Computed values

| formula | symmetry | system | method | remark | result | observed |
|---|---|---|---|---|---|---|
| ordered NaReAs0.5P0.5 | P4mm, No. 99 | - | PBE | - | N(E) within ~0.2 eV of E_F 0.500 states/eV per atom | - |
| In7P4As3 | Cm, No. 8 | -1.2% biaxial strain in the (001) plane | PET-MAD-S 1.6 (machine-learned potential) | - | mean atomic volume 26.4 Å³/atom | - |
| anti-K2NiF4-type Ca4As2O | - | - | PET-OMAD-S (machine-learned potential) | - | polycrystalline shear modulus in the Voigt-Reuss-Hill approximation 42.78 GPa; Hill-averaged Young's modulus 103.3 GPa; elastic stiffness coefficient c11 127.7 GPa; elastic stiffness coefficient c12 25.64 GPa; elastic stiffness coefficient c13 28.39 GPa; elastic stiffness coefficient c33 111.0 GPa | - |
| TiCu | P4/nmm, No. 129 | -4.5% biaxial strain in the (001) plane | r2SCAN | - | N(E) within ~0.2 eV of E_F 0.520 states/eV per atom; avg. Fermi velocity v_F 4.586 10⁵ m/s | - |
| Ta10NiGa7 | P-31m, No. 162 | - | PBE | - | lattice parameter a 7.945 angstrom; c-axis length 5.415 angstrom | - |
| yttrium orthoaluminate perovskite | - | - | LDA | doubtful: it includes the strain energy of another functional's geometry | relative energy vs. the Pm-3m polymorph -133.5 meV atom⁻¹ | - |
| La2Sc2PbSi | I4mm, No. 107 | on the lattice of La2Sc2GeSi | PBEsol | - | N(E) within ~0.2 eV of E_F 1.262 states/eV per atom | - |
| Heusler Ni2MnSn | Fm-3m, No. 225 | -0.75% biaxial strain in the (111) plane | MACE-MPA-0 (machine-learned potential) | - | strain energy 1.498 meV atom⁻¹; mean biaxial stress (tension positive) -2.323 GPa | - |
| ordered Ta0.5Nb0.5Co2 | P-3m1, No. 164 | -2% biaxial strain in the (0001) plane | MACE-MPA-0 (machine-learned potential) | - | strain energy 11.00 meV atom⁻¹; mean biaxial stress (tension positive) -7.171 GPa | - |
| WMo6 | Fmmm | - | LAK | - | mean atomic volume 16.4 Å³/atom | - |
| ordered HfS1.5Se0.5 | P3m1, No. 156 | at 2 GPa | optB88-vdW | - | average electron effective mass 0.50 m_e | - |
| Sr3Hf2NbO9 | P4/mmm, No. 123 | - | r2SCAN | - | mean atomic volume 13.7 Å³/atom | - |
| copper gallium oxide | P3m1, No. 156 | at 2 GPa | PBE+D3 | doubtful: the average over energy may be far from the value at the Fermi level itself, and can even change the other way | N(E) within ~0.2 eV of E_F 0.408 states/eV per atom | - |
| EuCo4Ni6Si2 | P4/nmm | - | PBE+U | - | lattice parameter a 8.262 angstrom; c-axis length 4.666 angstrom | - |
| InGaAsSb | R3m | - | PBE | - | mean atomic volume 29.9 Å³/atom | - |
| β-tridymite SiO2 | P63/mmc | -1.2% uniaxial strain along [11-20] | Vashishta (force field) | - | mean atomic volume 17.0 Å³/atom | unstrained SiO2 (P63/mmc): volume 15.23 Å³/atom (diffraction) |
| CdI2-type hafnium diselenide | - | - | PBE | - | calculated energy band gap 0.28 eV | band gap 1.1 eV |
| rutile titanium dioxide | - | at 4.5 GPa | RPBE+U | - | directional harmonic mean hole mass ⟨1/m_h*⟩⁻¹ 2.205 m_e | TiO2 (anatase, I41/amd) at ambient pressure: hole mass 0.8 m_e (298 K) |
| Pb3Ti2SnO9 | Pm, No. 6 | +2.25% biaxial strain in the (001) plane | WC | - | calculated energy band gap 2.15 eV | - |
| Sc3Ga2AlN6 | P3m1, No. 156 | +1.5% biaxial strain in the (0001) plane | MACE-MPA-0 (machine-learned potential) | - | strain energy 3.590 meV atom⁻¹; mean biaxial stress (tension positive) 2.905 GPa | - |
| ordered Mg0.5Zn0.5O | P3m1, No. 156 | - | LDA | without LO-TO splitting | ω_max(Γ) 572 1/cm | - |
| ordered In0.25Al0.75P0.5As0.5 | P3m1, No. 156 | - | PBEsol | without LO-TO splitting | ω_max(Γ) 424 1/cm | - |
| Lu4Ti3O12 | R-3 | -3% biaxial strain in the (0001) plane, other dimensions held | mBJ | doubtful | directional harmonic mean hole mass ⟨1/m_h*⟩⁻¹ 2.268 m_e | - |
| RuNbO4 | Cmmm, No. 65 | +2.4% uniaxial strain along [100] | LDA | - | lattice parameter a 6.599 angstrom; cell length b 6.573 angstrom; c-axis length 3.027 angstrom; mass density 6.526 g/cc; mean nearest-neighbour distance 1.989 angstrom; shortest Ru nearest-neighbour distance 1.984 angstrom | - |
| GeSi2 | P3m1, No. 156 | - | GFN1-xTB (tight binding) | - | mean atomic volume 22.7 Å³/atom | - |
| SnCO4 | C2, No. 5 | - | r2SCAN | - | directional harmonic mean hole mass ⟨1/m_h*⟩⁻¹ 4.678 m_e | - |
| ordered Cs0.5Rb0.5SrCl3 | Amm2, No. 38 | +1% biaxial strain in the (001) plane | PBE | - | strain energy 0.316 meV atom⁻¹; mean biaxial stress (tension positive) 0.267 GPa | - |
| zirconium disulfide | - | 2D sheet | LDA | - | lowest optical-branch frequency at the BZ center (negative for an imaginary mode) 162.9 1/cm | - |
| TiGeO4 | Cmmm, No. 65 | +2% biaxial strain in the (100) plane, other dimensions held | PBE | - | lowest optical-branch frequency at the BZ center (negative for an imaginary mode) -54.62 1/cm | - |
| CuNi3 | Pm-3m, No. 221 | at 4 GPa | LDA (VWN) | doubtful | N(E) within ~0.2 eV of E_F 1.296 states/eV per atom; spin polarisation in the vicinity of the Fermi level -41.57 % | - |
| Ta2O5 | Cmmm | -1.2% biaxial strain in the (001) plane | PBEsol | - | lattice parameter a 3.799 angstrom; cell length b 12.86 angstrom; c-axis length 3.870 angstrom; mass density 7.760 g/cc; mean nearest-neighbour distance 1.921 angstrom; shortest Ta nearest-neighbour distance 1.882 angstrom | unstrained Ta2O5 (phase not stated): density 8.2 g/cm³ (printed as specific gravity) |
| In2AsSb | P-4m2 | at 4.5 GPa | RPBE | without LO-TO splitting | ω_max(Γ) 209 1/cm | - |